[DFT-PBEsol] BiPbPtO6 (#149), (0001) plane strained biaxially by +2.4%, remaining dimensions unchanged: density of states within about 0.2 eV of the Fermi energy = 0.496 states/eV per atom, ΔE vs. the undeformed cell = 14.12 meV/atom, average in-plane stress (σ_xx + σ_yy)/2 (tensile > 0) = 6.248 GPa
[hybrid DFT (HSE06)] Cd4HgTe5 (R3m), at 8 GPa: computed E_g = 1.42 eV [experiment: Cd4HgTe5 (alloy, F-43m) at ambient pressure: band gap = 1.05 eV (300 K, optical transmission)]
[hybrid DFT (HSE06)] Al2GaP3 (#20): computed E_g = 2.30 eV
[hybrid DFT (HSE06)] TiSn2O4 (#135): volume per atom = 15.4 Å^3/atom